Formula, Space group, Case, Theory, Remark, Theoretical energy gap [eV], experimental value
B2SO6, Cc, -, HSE, -, 8.60, -
gallium(III) oxide, R-3m, spin-restricted, r2SCAN+rVV10, -, 0.88, Ga2O3 (phase not stated): band gap 4.8 eV (native surface oxide on Ga)
LiZn2GaO4, Pmn21, -, HSE, -, 3.71, -
In3DyO6, Ia-3, -, HSE, 4f levels left out, 3.17, -
HfCs12SiTe2F16, P-3m1, -, r2SCAN+rVV10, -, 2.69, -
Ca4Sr4Ba4H5F19, P-42m, -, DD-r2SCANH with spin-orbit coupling, -, 6.75, -
SnAgLa3S7, P63, -, HSE, -, 2.97, -
Li5CoN3, Imm2, -, r²SCAN, -, 0.50, -
Li2SrO4, C2/m, -, HSE, -, 5.05, -
Nb6K2P3S6, P-62m, -, r²SCAN, -, 0.00, -
WAlBiO6, P21/c, -, DD-r2SCANH with spin-orbit coupling, -, 4.20, -
Al15Ga16Ge2As31, R3m, -, r2SCANh, -, 0.88, -
gadolinium titanium tantalate, P21/c, -, HSE, -, 5.25, -
HfScMgN3, P3112, -, HSE, -, 1.65, -
MgFeRu3Os2Al2Si7, P-1, -, HSE, -, 0.83, -
Al10GaCu3O18, C2/m, -, DD-r2SCANH with spin-orbit coupling, -, 4.96, -
germanium(IV) sulfide, P-3m1, -, HSE, -, 1.49, "GeS2 (amorphous): optical gap 3.2 eV (298 K, approximate)"
BaLiSb, P63/mmc, -, G0W0 with spin-orbit coupling, -, 1.46, -
ZnBa2TeO6, R-3m, -, HSE, -, 3.98, "band gap 3.52 eV (12-layer polytype, powder, UV-visible absorption)"
InMg11Se8S4, P1, -, HSEsol, -, 1.37, -
CuLiSiS3, P42/mnm, -, HSE, -, 3.18, -
Li4MgIn2SiTe4Se4, P-42m, -, r2SCAN+rVV10, -, 1.09, -
ZrGeSi2Te6, R3, -, r2SCAN+D4, -, 0.95, -
Al2In3Tl3S8, Cc, -, r2SCAN+rVV10, -, 1.97, -
Cd5Fe6O14, Cmc21, -, HSE, -, 2.91, -
Tl2TiO5, C2/m, -, HSE, -, 1.85, -
antifluorite potassium selenide, -, -, HSE, -, 2.98, -
V2NaO5, C2/m, -, r²SCAN, -, 0.83, "V2NaO5 (Pmmn): optical gap 0.9 eV (single crystal, 300 K, ellipsometry)"
Zr12CaC8O8, R-3m, -, r²SCAN, -, 0.00, -
Hf11Au6N6, Cmcm, -, r²SCAN, -, 0.00, -
LiAl2VN4, I-42m, -, HSE, -, 3.60, -
LiNO3, P4332, -, r2SCAN+rVV10, -, 4.38, -